[DFT-HSE06] orthorhombic Cs2N5(N3) (Imm2, No. 44): formation energy from the elements = 0.01 eV atom⁻¹
[DFT-PBEsol] orthorhombic Zr3RhO (Cmcm, No. 63): formation energy from the elements = -1.49 eV atom⁻¹
[DFT-r2SCAN] orthorhombic YIn2 (Imma, No. 74): formation energy from the elements = -0.56 eV atom⁻¹
[DFT-r2SCAN] scheelite-type rubidium pertechnetate: formation energy from the elements = -1.85 eV atom⁻¹
[DFT-r2SCAN] tetragonal Ra2NiN2 (I4/mmm, No. 139): formation energy from the elements = -0.46 eV atom⁻¹
[DFT-PBE] SrCa2Br6 (P-31m): formation energy from the elements = -2.09 eV atom⁻¹
[r2SCAN+rVV10] rhombohedral Hf3Sn2Se8 (R-3m, No. 166): formation energy from the elements = -1.17 eV atom⁻¹
[DFT-r2SCAN] orthorhombic Y2Os2Rh3B4 (Fmmm, No. 69): formation energy from the elements = -0.69 eV atom⁻¹
[r2SCAN+U] triclinic copper metavanadate (CuV2O6) (P-1, No. 2): formation energy from the elements = -2.00 eV atom⁻¹
[DFT-PBE] tetragonal SrFe2P2 (I4/mmm, No. 139): formation energy from the elements = -0.85 eV atom⁻¹
[DFT-r2SCAN] orthorhombic BaRuO2N (Imma, No. 74): formation energy from the elements = -1.42 eV atom⁻¹
[DFT-r2SCAN] monoclinic Zn2(BO3)(OH) (P21, No. 4): formation energy from the elements = -1.84 eV atom⁻¹; vs measured: formation enthalpy -3030 kJ/mol for Zn4B2H2O8 (powder, solution calorimetry in hydrochloric acid)
[r2SCAN+U] orthorhombic BaEr2NiO5 (Immm, No. 71): formation energy from the elements = -3.18 eV atom⁻¹
[r2SCAN+rVV10] AuTeBr7 (P-1): formation energy from the elements = -0.28 eV atom⁻¹
[r2SCAN+rVV10] K6F7 (P-1): formation energy from the elements = -2.73 eV atom⁻¹
[r2SCAN+U] Fe2O3 (C2/c): formation energy from the elements = -1.64 eV atom⁻¹; vs measured: Fe2O3 (haematite, R-3c): formation enthalpy -824.2 kJ/mol (298.15 K)
[r2SCAN+rVV10] tetragonal Co2Mn3S4Br2 (P-4m2, No. 115): formation energy from the elements = -0.87 eV atom⁻¹
[r2SCAN+rVV10] triclinic Pb3(PF6)F5 (P1, No. 1): formation energy from the elements = -2.73 eV atom⁻¹
[r2SCAN+U] Ni3UO6 (I4/mmm): formation energy from the elements = -1.98 eV atom⁻¹
[DFT-r2SCAN] post-perovskite sodium zinc fluoride (Cmcm, No. 63): formation energy from the elements = -2.76 eV atom⁻¹; vs measured: NaZnF3 (Pnma): formation enthalpy -1344 kJ/mol (powder, 298 K, solution calorimetry in nitric acid)
[r2SCAN+rVV10] monoclinic HfMoI7 (Cm, No. 8): formation energy from the elements = -0.73 eV atom⁻¹
[DFT-r2SCAN] monoclinic Mn3CoH5 (C2/c, No. 15): formation energy from the elements = 0.02 eV atom⁻¹
[DFT-HSE06] PbClF (P42/mmc): formation energy from the elements = -1.63 eV atom⁻¹; vs measured: PbClF (P4/nmm): formation enthalpy -534.7 kJ/mol (298 K)
[r2SCAN+D3] orthorhombic BaHfSe3 (Pnma, No. 62): formation energy from the elements = -1.95 eV atom⁻¹